LDA run on L12 GaFe3 in Pm-3m, No. 221 finished: net magnetic moment = 1.7 μB per atom
HSE06@PBE run on ordered ZnGa1.5Al0.5O4 in R-3m, No. 166, +3.6% shear strain between [1-100] and [0001] finished: calculated band gap = 4.6 eV
PBEsol run on Sb2S2Se in Immm, No. 71 finished: calculated band gap = 0.0 eV [expt.: Sb2S2Se (alloy, Pnma): band gap 1.42 eV (film, optical transmission)]
PBEsol run on Sc3GeN in Pm-3m, No. 221, at 12 GPa finished: volume = 15 Å³ per atom